crystal, symmetry, system, functional, remark, calculated bandgap [eV], lab value
ordered Sc0.75Al0.25N, Pm-3m, "-2.25% strain along the [001] axis, no transverse cell relaxation", HSE06, -, 1.3, -
As3 In4 N1, Pmm2, fixed In4NP3 cell, HSE03+SOC, -, 0.0, -
Ga2BiSbS8, Cmmm, -, HSE06, -, 0.0, -
Al4 Co1 Cu1 Ir2, C222, -, HSE06, -, 0.0, -
Au1 N1 Pt1 Sr2, P4/mmm, -, HSE06, -, 0.0, -
Mg2HgO3, P4/nmm, -, r2SCAN, -, 0.0, -
ordered Cd0.5Hg0.5S, C2, +2.4% isotropic strain within the (010) plane, HSE06, -, 1.6, -
Cu1 Ge3 La3, Imm2, -2% isotropic strain within the (001) plane, HISS, -, 0.0, -
CaAg2Ge2, I4/mmm, +1% uniaxial strain along [110], LDA, -, 0.0, -
ScAl2CNO, R-3m, +3% uniaxial strain along [11-20], PBEsol, doubtful: the gap is so narrow that the bands may be crossed or inverted, 0.1, -
Be1 S2 Zn1, R3m, -0.8% isotropic strain within the (0001) plane, r2SCAN-L, -, 3.1, -
Au4 Ti1, I4/m, "+1.5% strain along the [100] axis, no transverse cell relaxation", r2SCAN-L, -, 0.0, -
Ag2 Se2 Sr1, R-3m, -, HSE06, -, 0.9, -
Al2 As4 Ga3 Sb1, R3m, -, HSE06, -, 0.6, -
Mo3 S1 Se7 W1, P3m1, under 3 GPa pressure, GW (G0W0@r2SCAN), -, 0.9, -
C1 In1 Sc2, R-3m, -, HSE06, -, 0.0, -
Al4 As2 N1 P1, I-4, -, PBEsol, -, 0.8, -
Se2 Te4 W3, P-6m2, [0001] axis strained uniaxially by -2.4%, HSE06, -, 0.6, -
HfTiSn2C4, P3m1, -, PBEsol, -, 1.1, -
chalcopyrite ZnGeP2, I-42d, -0.5% isotropic strain within the (110) plane, HSEsol+SOC, -, 1.8, "unstrained ZnGeP2 (chalcopyrite, I-42d): band gap 2.1 eV"
Br1 Ge1 I1, C2/m, -, rVV10, -, 1.9, -
Ra1 S2, C2/c, "+1.6% biaxial strain in (001), no Poisson relaxation", optB86b-vdW, -, 1.8, -
cubic spinel Zn2GeO4, Fd-3m, -, HSE06, -, 3.5, "Zn2GeO4 (R-3): band gap 4.4 eV (powder, diffuse reflectance)"
Ta2 V1, I4/mmm, -, r2SCAN+SOC, -, 0.0, -
Al4 Mo1 Nb1 Ti2, Pmmm, -, TM, -, 0.0, -
Al2 In2 N3 Sb1, Cm, -, HSE06, -, 0.0, -
Al3 Bi4 Ga1 O12, P-1, -, PBEsol, -, 2.6, -
33R-SiC, -, +1% isotropic strain within the (11-20) plane, HSE06, -, 2.8, "unstrained SiC (33R, R3m): band gap 3.0 eV"
Al2 In2 N3 P1, Pmm2, fixed Ga2Al2N3P cell, PBEsol, -, 0.0, -
Ga1 P1 Pt5, P4/mmm, "-4.5% strain along the [110] axis, no transverse cell relaxation", HSE06, -, 0.0, -
Al2 N1 P1, R3m, -, SCAN0, -, 1.3, -
Pt3Rh, Pm-3m, at 4 GPa, WC, -, 0.0, -